Computed values

With DFT (r2SCAN), we obtain for tetragonal ZnNd₂BaO₅ (I4/mcm, tetragonal) a formation energy of -3.04 eV/atom.
Calculations on cubic AlPtNb₂ (Fm3̄m, cubic) with DFT (r2SCAN) yield a formation energy of -0.18 eV/atom.
Calculations on TlGaAs2 (Pmn21) with r2SCAN+rVV10 yield a formation energy of -0.15 eV/atom.
With DFT (r2SCAN), we obtain for hexagonal lead fluorobromide (PbBrF) (P6̄m2, hexagonal) a formation energy of -1.79 eV/atom.
Calculations on LiCa2In (Fm-3m) with DFT (PBE) yield a formation energy of -0.32 eV/atom.
Calculations on orthorhombic IrTcTaSc (Pmma, orthorhombic) with DFT (r2SCAN) yield a formation energy of -0.79 eV/atom.
With r2SCAN+rVV10, we obtain for hexagonal Au₂Ca₂SiAs (P6̄m2, hexagonal) a formation energy of -0.83 eV/atom.
Calculations on tetragonal Sn₂AuSc₂Li (P4̄m2, tetragonal) with r2SCAN+rVV10 yield a formation energy of -0.52 eV/atom.
Calculations on rhombohedral MgGeTe₂ (R3̄m, rhombohedral) with r2SCAN+rVV10 yield a formation energy of -0.47 eV/atom.
Calculations on tetragonal La₂PbS₄ (I4̄2d, tetragonal) with hybrid DFT (HSE06) yield a formation energy of -1.89 eV/atom.
Calculations on cubic TiNiSr₂O₆ (Fm3̄m, cubic) with r2SCAN+rVV10 yield a formation energy of -2.72 eV/atom.
With HSE06+D3, we obtain for tetragonal thorium nitride iodide (ThNI) (P4/nmm, tetragonal) a formation energy of -1.98 eV/atom.
Calculations on hexagonal Pt₂PdLiB (P6̄2m, hexagonal) with r2SCAN+rVV10 yield a formation energy of -0.48 eV/atom.
With DFT (r2SCAN), we obtain for WCdAs2 (P-6m2) a formation energy of 0.05 eV/atom.
Calculations on Ac2Cu (P-3m1) with DFT (PBE) yield a formation energy of -0.07 eV/atom.
With DFT (r2SCAN), we obtain for hexagonal PbLiP (P6₃mc, hexagonal) a formation energy of -0.35 eV/atom.
Calculations on cubic Cu₄PtSc (F4̄3m, cubic) with DFT (r2SCAN) yield a formation energy of -0.42 eV/atom.
Calculations on AlVO4 (I-4) with DFT (r2SCAN) yield a formation energy of -2.82 eV/atom.
Calculations on hexagonal RhGaO₃ (P6₃/mmc, hexagonal) with DFT (r2SCAN) yield a formation energy of -1.50 eV/atom.
Calculations on tetragonal CdAu₄ (I4/m, tetragonal) with DFT (r2SCAN) yield a formation energy of -0.12 eV/atom.
With DFT (r2SCAN), we obtain for Ba3YSb2O9 (P-3m1) a formation energy of -2.70 eV/atom.
With DFT (r2SCAN), we obtain for orthorhombic GaTh (Cmcm, orthorhombic) a formation energy of -0.60 eV/atom.
Calculations on Cs2ZnH4 (Pnma) with r2SCAN+rVV10 yield a formation energy of -0.36 eV/atom.
With r2SCAN+rVV10, we obtain for orthorhombic magnesium germanium nitride (Pna2₁, orthorhombic) a formation energy of -0.79 eV/atom.
With r2SCAN+rVV10, we obtain for orthorhombic Cu₂CsBr₃ (Cmcm, orthorhombic) a formation energy of -0.93 eV/atom.
With rev-vdW-DF2, we obtain for monoclinic CuAsTe (P2₁/m, monoclinic) a formation energy of 0.02 eV/atom.
Calculations on hexagonal Ga₂La (P6/mmm, hexagonal) with r2SCAN+rVV10 yield a formation energy of -0.82 eV/atom. Experiment gives Ga2La (P6/mmm) a formation enthalpy of -208 kJ/mol (give or take 0.025, by direct synthesis calorimetry).
With r2SCAN+rVV10, we obtain for hexagonal CuSr₂LiSb₂ (P6̄m2, hexagonal) a formation energy of -0.96 eV/atom.
Calculations on Cs2HgPdCl6 (I4/mmm) with r2SCAN+rVV10 yield a formation energy of -1.48 eV/atom.
Calculations on orthorhombic SbAsF₆ (Fdd2, orthorhombic) with DFT (r2SCAN) yield a formation energy of -2.37 eV/atom.
With r2SCAN+rVV10, we obtain for TaMoTe4 (Pm) a formation energy of -0.34 eV/atom.
Calculations on rhombohedral CaTl₄O₃ (R3̄m, rhombohedral) with hybrid DFT (HSE06) yield a formation energy of -1.12 eV/atom.